Calculated properties

N4 V1 Zr3 (space group Pm-3m), (001)-plane biaxial strain: +1% by LAK → net magnetic moment μ 0.00 μB/atom
Fe3 Sn1 (space group Pm-3m) by r2SCAN → net magnetic moment μ 1.98 μB/atom; vs lab value: Fe3 Sn1 (P63/mmc): net moment 1.7 μB/atom (at 2 K, by SQUID magnetometry, on a single crystal)
Cr1 N4 Zr3 (space group Pm-3m), constrained to the HfZr3N4 lattice by SCAN → net magnetic moment μ 0.42 μB/atom
elpasolite Rb2KFeF6 by PBEsol → net magnetic moment μ 0.50 μB/atom
MnVS3 (space group C2/m) by rev-vdW-DF2 → net magnetic moment μ 0.00 μB/atom
Cr1 F3 Na1 (space group Cmcm) by r2SCAN → net magnetic moment μ 0.80 μB/atom
Ba2 O6 Ru1 Ti1 (space group P4/mmm), (001)-plane biaxial strain: -0.5% by LDA (remark: doubtful) → net magnetic moment μ 0.00 μB/atom
Fe9 Pd2 Pt1 (space group P4/mmm), (001)-plane biaxial strain: +0.5% by PBEsol → net magnetic moment μ 2.09 μB/atom
LiAlFe4Se8 (space group F-43m) by WC → net magnetic moment μ 0.30 μB/atom
Cl6 Cr1 Mn1 (space group R3) by PBE → net magnetic moment μ 0.12 μB/atom
F3 O4 Pt3 V1 (space group R3) by PBE+U → net magnetic moment μ 0.00 μB/atom
MoAg6 (space group Fm-3m), -1% uniaxial strain along [111] by PBE → net magnetic moment μ 0.58 μB/atom
Bi1 Mn1 Na1 (space group P4/nmm), (110)-plane biaxial strain: +1.5% by PBE0 → net magnetic moment μ 0.00 μB/atom
As1 Ba2 O6 V1 (space group Amm2) by r2SCAN (remark: doubtful: the k-mesh, or the interpolation on it, may be too coarse) → net magnetic moment μ 0.07 μB/atom
B2 Cr1 Mg1 O6 (space group R-3) by PBE+U → net magnetic moment μ 0.20 μB/atom
Ni3 O8 Sr2 Y1 (space group P4/mmm) by r2SCAN → net magnetic moment μ 0.21 μB/atom